First-principles data

As measured, BeO (P63mc) has a bulk modulus of 224.4 GPa (ground-state structure, not zinc-blende). We ran DFT (PBE) on rock-salt BeO and found that its K0 is 242 GPa.

We ran r2SCAN meta-GGA on BiSrLi in Pnma, orthorhombic and found that its atomic volume is 29 Å³/atom.

We ran G0W0 from r²SCAN (with r²SCAN's spin-orbit coupling added) on KIF₇H in Amm2, orthorhombic and found that its computed G0W0+SOC direct band gap is 8.50 eV and its computed G₀W₀+SOC gap difference Eg(direct) − Eg(fundamental) is 0.38 eV.

We ran DFT (PBE) on TiF3 in Pm-3m and found that its net magnetic moment μ is 0.2 μB per atom.

We ran r2SCAN meta-GGA on EuB₂O₄ in Pbcn, orthorhombic (remark: the magnetic order is undecided) and found that its largest atom-resolved magnetic moment is 6.76 Bohr magnetons, its Js is 0.96 T and its energy change from FM to the most stable non-FM ordering is 0.0 meV per magnetic atom.

When FeLaSi in P4/nmm, tetragonal is calculated with r2SCAN meta-GGA, the G is 31 GPa and the E-modulus is 80 GPa.

We ran HSE06 hybrid DFT on Au₂AsS₂ in C2/m, monoclinic and found that its computed electronic band gap is 2.1 eV.

We ran PBEsol+DMFT at 600 K, paramagnetic on VO in Pmmn, orthorhombic (double counting: following, kelvin: 600) and found that its energy gap from paramagnetic DMFT is 2.3 eV, its largest screened local moment along one axis from paramagnetic DMFT is 2.9 Bohr magnetons and its largest instantaneous local magnetic moment along one axis from DMFT is 2.94 Bohr magnetons.

Experiment gives Sc2Sb (P4/nmm) a volume of 23.09 Å³/atom (293 K, diffraction). When Sc2Sb in I4/mmm is calculated with r²SCAN+rVV10, the atomic volume is 23 Å³/atom.

We ran DFT (PBE) on InKPo₂ in I4/mcm, tetragonal and found that its E_f is -0.5 eV per atom.

We ran r2SCAN meta-GGA on PbPt₂Gd₂ in P4/mbm, tetragonal and found that its atomic volume is 23 Å³/atom.

When CrMnRbSe₂ in I-4m2, tetragonal is calculated with r2SCAN meta-GGA, the E_f is -1.0 eV per atom.

When InLaS₂ in R-3m, rhombohedral is calculated with r²SCAN+rVV10, the net magnetic moment μ is 0.0 μB per atom.

As measured, K2Au2P2Se6 (C2/m) has a band gap of 1.93 eV (powder, 295 K, diffuse reflectance absorption edge). We ran HSE06 hybrid DFT on K2Au2P2Se6 in C2/m and found that its computed smallest direct gap is 1.87 eV.

When SnCuY in P6₃mc, hexagonal is calculated with r2SCAN meta-GGA, the density is 6.98 g/cm^3, the cohesive energy Ec is 4.43 eV per atom and the density of states at the Fermi energy is 0.12 per eV per atom.

We ran DFT (PBE) on Ni₁₂GeSi₆ in R-3m, rhombohedral and found that its net magnetic moment μ is 0.0 μB per atom.

We ran r2SCAN meta-GGA on Be₂LiRb₃F₈ in P-3m1, trigonal and found that its atomic volume is 14 Å³/atom.

When CrFeAgS₃ in Cm, monoclinic is calculated with r²SCAN+rVV10, the net magnetic moment μ is 0.5 μB per atom.

When HfSr₂GeO₆ in C2/m, monoclinic (start: r²SCAN) is calculated with GW (G0W0 from r²SCAN), the computed electronic band gap is 7.2 eV.

We ran r²SCAN+rVV10 on FeLa₂O₂Cl₄ in P-4m2, tetragonal and found that its K0 is 48 GPa.

When MnCuKS₃ in Cmcm, orthorhombic is calculated with DFT (PBE), the atomic volume is 20 Å³/atom.

When Mn₆Sb₂Se₃ in R3m, rhombohedral is calculated with r²SCAN+rVV10, the net magnetic moment μ is 0.0 μB per atom.

We ran r2SCAN meta-GGA on TlKCs₂F₆ in Fm-3m, cubic and found that its density is 4.99 g/cm^3 and its cohesive energy Ec is 3.64 eV per atom.

When Li₃PS₄ in P-43m, cubic is calculated with r2SCAN meta-GGA, the density is 1.91 g/cm^3, the E_compound − E_competing phases is 59 meV/atom and the cohesive energy Ec is 3.51 eV per atom.

When Ni₉Fe₃Li₂Si₄P₃ in P-6, hexagonal is calculated with r2SCAN meta-GGA, the atomic volume is 12 Å³/atom.

In the lab, AuRb (Pm-3m) shows a volume of 34.41 Å³/atom (293 K, diffraction). We ran r2SCAN meta-GGA on AuRb in P4₂/nmc, tetragonal and found that its atomic volume is 36 Å³/atom.

Measurements on FeSr2O3Cl (P4/nmm) find a volume of 15.72 Å³/atom (diffraction). When FeSr₂O₃Cl in P4/nmm, tetragonal is calculated with DFT (PBE), the atomic volume is 16 Å³/atom.

When W₂CoZnO₈ in P2, monoclinic is calculated with r²SCAN+U, the density is 7.82 g/cm^3 and the E_compound − E_competing phases is 0 meV/atom.

We ran DFT (PBE) on PdIrMgLu in F-43m, cubic and found that its atomic volume is 18 Å³/atom.

We ran r2SCAN meta-GGA on Ca5YIr2 in P2/c and found that its computed electronic band gap is 0.0 eV.

We ran DFT (PBE) on CdY₂O₄ in Fd-3m, cubic and found that its E_f is -2.8 eV per atom.

When Rb4Sn3I12 in R-3 is calculated with r²SCAN+rVV10, the net magnetic moment μ is 0.0 μB per atom.